Calculated properties

Formula & Symmetry & System & Functional & Remark & Result & expt. \\
\hline
Ni7Au & Fm-3m & on the lattice of CuNi7 & GGA-PBEsol & - & stiffness matrix element C44 165.2 GPa; maximum local spin moment 0.687 Bohr magnetons; ν (Hill average) 0.334; longitudinal sound velocity v$_l$ (polycrystalline) 6.202 km/s; S-wave velocity of the polycrystalline material 3.093 km/s; Debye temperature from elastic wave velocities 472.3 K & - \\
tetragonal PbSrHf$_2$O$_6$ & P4/mmm, no. 123 & at 3 GPa & GGA-PBE & - & stiffness matrix element C44 77.64 GPa & - \\
body-centered cubic vanadium metal & - & - & MS2 & - & stiffness matrix element C44 15.69 GPa & C44 = 42.5 GPa (single crystal, 293 K, ultrasonic) \\
MgCd2CuO4 & R3m & - & CHGNet 0.3.0 (machine-learned potential) & - & stiffness matrix element C44 13.00 GPa; ν (Hill average) 0.405; longitudinal sound velocity v$_l$ (polycrystalline) 4.681 km/s; S-wave velocity of the polycrystalline material 1.872 km/s; Debye temperature from elastic wave velocities 258.7 K & - \\
tetragonal CSi$_3$ & P$\bar{4}$m2, no. 115 & - & MACE-MPA-0 (machine-learned potential) & doubtful: it relaxed to a cell whose proportions differ from the given one's by over 8% & stiffness matrix element C44 60.23 GPa & - \\
rhombohedral TiMoCSi & R3m, no. 160 & - & PET-MAD-S 1.6 (machine-learned potential) & - & stiffness matrix element C44 117.2 GPa; ν (Hill average) 0.265; longitudinal sound velocity v$_l$ (polycrystalline) 7.255 km/s; S-wave velocity of the polycrystalline material 4.100 km/s; Debye temperature from elastic wave velocities 579.5 K & - \\
trigonal TiNbCrN$_3$ & P3m1, no. 156 & - & SevenNet-0 (machine-learned potential) & - & stiffness matrix element C44 66.50 GPa; ν (Hill average) 0.362; longitudinal sound velocity v$_l$ (polycrystalline) 5.928 km/s; S-wave velocity of the polycrystalline material 2.755 km/s; Debye temperature from elastic wave velocities 430.6 K & - \\
rhombohedral ordered Sc$_{0.6}$In$_{0.4}$N & R$\bar{3}$m, no. 166 & - & PET-OMAD-S (machine-learned potential) & - & stiffness matrix element C44 89.72 GPa; ν (Hill average) 0.257; longitudinal sound velocity v$_l$ (polycrystalline) 7.397 km/s; S-wave velocity of the polycrystalline material 4.233 km/s; Debye temperature from elastic wave velocities 616.7 K & - \\
stannite-type copper zinc tin sulfide & - & - & vdW-DF-cx & - & stiffness matrix element C44 39.66 GPa & - \\
W & Im-3m & - & LDA & - & stiffness matrix element C44 151.6 GPa; ν (Hill average) 0.296; longitudinal sound velocity v$_l$ (polycrystalline) 5.283 km/s; S-wave velocity of the polycrystalline material 2.845 km/s; Debye temperature from elastic wave velocities 379.2 K & C44 = 161 GPa (cubic, single crystal, 298 K, adiabatic), Poisson's ratio = 0.28 (polycrystal, 295 K), longitudinal speed of sound = 5.22 km/s (polycrystal, 295 K), transverse speed of sound = 2.909 km/s (cubic, 0 K), Debye temperature = 310 K (3-layer polytype, calorimetric, fitted where Cm = half of 3R) \\
tetragonal ordered Hf$_{0.5}$Zr$_{0.5}$N & P4/nmm, no. 129 & - & PET-MAD-S 1.6 (machine-learned potential) & - & stiffness matrix element C44 96.96 GPa; ν (Hill average) 0.245; longitudinal sound velocity v$_l$ (polycrystalline) 6.158 km/s; S-wave velocity of the polycrystalline material 3.579 km/s; Debye temperature from elastic wave velocities 517.8 K & - \\
tetragonal ordered Ta$_{0.5}$Nb$_{0.5}$N & P4/mmm, no. 123 & - & PET-MAD-S 1.6 (machine-learned potential) & - & stiffness matrix element C44 24.15 GPa; ν (Hill average) 0.373 & - \\
tetragonal SrMnPb$_2$ & I4/mmm, no. 139 & - & MACE-MPA-0 (machine-learned potential) & not the ground state & stiffness matrix element C44 12.30 GPa; ν (Hill average) 0.290; longitudinal sound velocity v$_l$ (polycrystalline) 2.301 km/s; S-wave velocity of the polycrystalline material 1.252 km/s; Debye temperature from elastic wave velocities 132.9 K & - \\
Fe2Co4InSb & R-3m & - & GGA-PBE & - & stiffness matrix element C44 46.63 GPa; maximum local spin moment 2.946 Bohr magnetons & - \\
tetragonal Mg$_2$CoAg & P4/mmm, no. 123 & - & PET-OMat-S (machine-learned potential) & - & stiffness matrix element C44 54.60 GPa; ν (Hill average) 0.302; longitudinal sound velocity v$_l$ (polycrystalline) 4.660 km/s; S-wave velocity of the polycrystalline material 2.484 km/s; Debye temperature from elastic wave velocities 327.3 K & - \\
rhombohedral ordered AlAs$_{0.5}$P$_{0.5}$ & R$\bar{3}$m, no. 166 & - & MACE-MPA-0 (machine-learned potential) & - & stiffness matrix element C44 49.11 GPa; ν (Hill average) 0.300; longitudinal sound velocity v$_l$ (polycrystalline) 6.258 km/s; S-wave velocity of the polycrystalline material 3.347 km/s; Debye temperature from elastic wave velocities 431.1 K & - \\
trigonal Sn$_3$STe$_2$ & P$\bar{3}$m1, no. 164 & on the lattice of Pb3STe2 & GGA-PBE & - & stiffness matrix element C44 29.79 GPa; ν (Hill average) 0.215; longitudinal sound velocity v$_l$ (polycrystalline) 3.315 km/s; S-wave velocity of the polycrystalline material 1.997 km/s; Debye temperature from elastic wave velocities 206.1 K & - \\
rhombohedral TiSiC$_2$ & R3m, no. 160 & - & MACE-MPA-0 (machine-learned potential) & - & stiffness matrix element C44 57.40 GPa & - \\
PbSnS2 & P4/mmm & - & GGA-PBE & doubtful & stiffness matrix element C44 19.88 GPa; ν (Hill average) 0.260; longitudinal sound velocity v$_l$ (polycrystalline) 3.894 km/s; S-wave velocity of the polycrystalline material 2.218 km/s; Debye temperature from elastic wave velocities 247.8 K & - \\
rhombohedral ScZnInO$_4$ & R3m, no. 160 & - & SevenNet-l3i5+D3(BJ) (machine-learned potential) & - & stiffness matrix element C44 48.17 GPa & - \\
rhombohedral BaFe$_2$TiO$_6$ & R3, no. 146 & - & rigid-ion Morse (force field) & - & stiffness matrix element C44 50.71 GPa; ν (Hill average) 0.311; longitudinal sound velocity v$_l$ (polycrystalline) 6.630 km/s; S-wave velocity of the polycrystalline material 3.475 km/s; Debye temperature from elastic wave velocities 507.3 K & - \\
tetragonal B$_4$NPAs$_2$ & P$\bar{4}$2m, no. 111 & - & GFN1-xTB (tight binding) & - & stiffness matrix element C44 175.1 GPa & - \\
hexagonal NiAg & P$\bar{6}$m2, no. 187 & - & EAM (force field) & - & stiffness matrix element C44 31.62 GPa; ν (Hill average) 0.369; longitudinal sound velocity v$_l$ (polycrystalline) 4.280 km/s; S-wave velocity of the polycrystalline material 1.952 km/s; Debye temperature from elastic wave velocities 268.4 K & - \\
trigonal ordered GaSe$_{0.75}$S$_{0.25}$ & P3m1, no. 156 & - & SevenNet-l3i5+D3(BJ) (machine-learned potential) & - & stiffness matrix element C44 6.09 GPa & - \\